As measured, LiO2 (Fm-3m) has a volume of 8.59 Å³/atom (diffraction). LiO2 [R-3m] was studied in r2SCAN+rVV10, where its mean atomic volume equals 8.9 Å3/atom.

Within r2SCAN, tetragonal intermetallic LiHgPb$_{2}$ [P4/mmm, #123] is found to have a mean atomic volume of 24.9 Å3/atom.

CsPbBi [Pnma] was studied in r2SCAN, where its mean atomic volume equals 50.9 Å3/atom.

Bi2GeSe4 [R-3m] was studied in r2SCAN+rVV10, where its mean atomic volume equals 27.0 Å3/atom.

orthorhombic FeSc$_{3}$O$_{6}$ (iron scandium oxide) [Pcca, #54] was studied in r2SCAN+U, where its mean atomic volume equals 11.5 Å3/atom.

monoclinic Au$_{2}$ZrOSe$_{4}$ [Pm, #6] was studied in r2SCAN+rVV10, where its mean atomic volume equals 24.8 Å3/atom.

tetragonal Ba$_{2}$ZrMoO$_{6}$ (barium zirconium molybdenum oxide) [P4/mmm, #123] was studied in r2SCAN+U, where its mean atomic volume equals 14.2 Å3/atom.

cubic intermetallic TiMnFeGa [F$\bar{4}$3m, #216] was studied in optB88-vdW, where its mean atomic volume equals 12.6 Å3/atom.

tetragonal ordered PdSe$_{0.5}$S$_{0.5}$ [P4$_{2}$/mcm, #132] was studied in r2SCAN+rVV10, where its mean atomic volume equals 20.0 Å3/atom.

rhombohedral Ni$_{2}$HfZrS$_{6}$ (nickel hafnium zirconium sulfide) [R3, #146] was studied in r2SCAN+rVV10, where its mean atomic volume equals 18.8 Å3/atom.

Within r2SCAN, In4WO5 [P21/c] is found to have a mean atomic volume of 16.6 Å3/atom.

monoclinic Cr$_{2}$Ti$_{3}$SiO$_{10}$ [C2, #5] was studied in HSE06, where its mean atomic volume equals 11.7 Å3/atom.

Hf2CO2 [C2/m] was studied in r2SCAN+rVV10, where its mean atomic volume equals 12.3 Å3/atom.

monoclinic KNaHgGe (potassium sodium mercury germanide) [P2$_{1}$/m, #11] was studied in r2SCAN+rVV10, where its mean atomic volume equals 28.9 Å3/atom.

V3NiSb5 [P1] was studied in r2SCAN+rVV10, where its mean atomic volume equals 20.8 Å3/atom.

When MnF3 (C2/c) is measured, the volume is 12.55 Å³/atom (diffraction). MnF3 [Pnma] was studied in r2SCAN+U+rVV10, where its mean atomic volume equals 12.5 Å3/atom.